Calculated properties

Compound & Symmetry & Case & Functional & Remark & Result & experiment \\
\hline
ordered In$_{0.6}$Al$_{0.4}$As & R3m, #160 & pressurized to 2 GPa & SCAN+rVV10 & - & volume 25.1 A^3/atom & - \\
Pb2CdSn3Se6 & C2/m & - & DFT-PBEsol & - & crystallographic density D$_x$ 7.089 g/cm^3; ⟨d$_{NN}$⟩ 2.885 Å; cell length a 18.31 Å; cell length b 4.227 Å; lattice parameter c 8.444 Å; lattice angle β of the conventional cell 103.4 deg & - \\
ordered GeS$_{0.2}$Te$_{0.8}$ & R3m, #160 & - & DFT-r2SCAN & - & formation energy 0.01 eV per atom & - \\
PtHfO$_4$ & I4$_1$md, #109 & - & DFT-PBEsol & - & volume 11.7 A^3/atom & - \\
Al$_7$As$_2$Sb$_5$ & R3m, #160 & - & DFT-PBEsol & - & m$_e$* 0.10 m_0 & - \\
AgIr$_3$Sr$_2$ & R$\bar{3}$m, #166 & - & DFT-HSE06 & doubtful: it includes the strain energy of another functional's geometry & formation energy -0.13 eV per atom & - \\
ordered W$_{0.25}$Mo$_{0.75}$ & C2/m, #12 & - & PBEsol+DMFT & - & largest local d moment surviving at long times in the paramagnet 0.071 μB; maximum short-time (τ = 0) d-shell moment 1.738 μB; quasiparticle mass renormalisation 1.079 & - \\
Cd$_2$K$_2$OSe$_2$ & C2/m, #12 & +3% (010) biaxial strain & DFT-r2SCAN & - & E$_{strain}$ 7.655 meV/atom; mean in-plane stress σ$_∥$ (positive = tensile) 1.558 GPa & - \\
ordered Sn$_{0.2}$Si$_{0.8}$C & I$\bar{4}$, #82 & - & DFT-PBEsol & - & bulk modulus K 202 GPa & - \\
NiRuSi$_2$ & P4mm, #99 & - & DFT-PBEsol & - & formation energy -0.56 eV per atom & - \\
Cr$_2$Zr$_2$Sc$_4$ON & I4/mmm, #139 & - & DFT-PBEsol & - & frequency of the lowest Γ-point optical mode (negative values denote imaginary frequencies) -72.78 cm-1 & - \\
α-zinc chloride & - & - & DFT-PBEsol & - & volume 25.5 A^3/atom & ZnCl2 (P21/c): volume = 25.33 Å³/atom (diffraction) \\
AlLa & Pm-3m & - & DFT-PBEsol & - & theoretical E$_{gap}$ 0.00 eV & AlLa (Cmcm): band gap = 0 eV (a metal, no gap) \\
TiSi & P4/mmm & on the lattice of TiAl & DFT-r2SCAN & - & mean density of states in a window of roughly ±0.2 eV centred on E$_F$ 0.538 states/eV per atom & - \\
ZnBeSeTe & Pmm2, #25 & [001] axis strained uniaxially by +1% & rMS-RPBEl & - & theoretical E$_{gap}$ 1.65 eV & - \\
BiAu$_2$LiCl$_6$ & R$\bar{3}$, #148 & - & DFT (LDA) & - & theoretical direct gap E$_g$,dir 2.168 eV & - \\
Ba2AlGa3O8 & P1 & - & DFT-r2SCAN & - & average high-frequency dielectric constant 3.110; mean long-wavelength refractive index 1.764 & - \\
InPt$_2$Sc & P4/mmm, #123 & - & r2SCAN+SOC & - & volume 17.6 A^3/atom & - \\
Pt$_6$TiIn & P4/mmm, #123 & - & DFT (LDA) & - & volume 15.0 A^3/atom & - \\
chromium nitride & I4/mmm, #139 & - & DFT-HSE06 & doubtful & theoretical E$_{gap}$ 1.21 eV & - \\
cesium hexachloroplumbate(IV) & P$\bar{3}$m1, #164 & - & mBEEF & - & m$_e$* 0.90 m_0 & - \\
Zn$_2$HgBeS$_4$ & R3m, #160 & - & DFT-PBEsol & doubtful & average high-frequency dielectric constant 6.853; mean long-wavelength refractive index 2.618 & - \\
Cu2HgGeS2Te2 & C2 & +2% biaxial strain in the (010) plane & vdW-DF2 & - & E$_{strain}$ 2.808 meV/atom; mean in-plane stress σ$_∥$ (positive = tensile) 0.829 GPa & - \\
NbCo2Ti & Fm-3m & - & DFT-HSE06 & - & volume 14.3 A^3/atom & - \\
CuBS$_2$ & I$\bar{4}$2d, #122 & - & DFT-PBEsol & without LO-TO splitting & highest optical phonon frequency at Γ 659 cm-1 & - \\
Zn$_2$AgSc & Fm$\bar{3}$m, #225 & - & DFT-HSE06 & - & mean density of states in a window of roughly ±0.2 eV centred on E$_F$ 0.314 states/eV per atom; average Fermi velocity 7.097 10⁵ m/s & - \\
BaCu2GeS3Se & P1 & +2% biaxial strain in the (100) plane, other dimensions held & r2SCAN+D3(BJ) & - & E$_{strain}$ 6.395 meV/atom; mean in-plane stress σ$_∥$ (positive = tensile) 2.165 GPa & - \\
ordered Mg$_{0.5}$Cd$_{0.25}$Zn$_{0.25}$Se & Amm2, #38 & - & DFT-r2SCAN & - & frequency of the lowest Γ-point optical mode (negative values denote imaginary frequencies) 39.90 cm-1; average high-frequency dielectric constant 5.222; mean long-wavelength refractive index 2.285 & - \\
AgZr$_4$Mg & P4/mmm, #123 & - & DFT-PBEsol & doubtful & electron-phonon interaction constant lambda 0.712 & - \\
ordered Cd$_{0.8}$Hg$_{0.2}$Se$_{0.2}$Te$_{0.8}$ & I$\bar{4}$, #82 & - & DFT-HSE06 & - & theoretical E$_{gap}$ 1.14 eV & - \\
KMg$_4$SbBi$_2$ & P4/mmm, #123 & [001] axis strained uniaxially by +0.8% & LAK & - & theoretical E$_{gap}$ 1.00 eV & - \\
ordered AlTa$_{0.5}$Nb$_{0.5}$O$_4$ & Imm2, #44 & - & DFT-PBEsol & - & volume 10.3 A^3/atom & - \\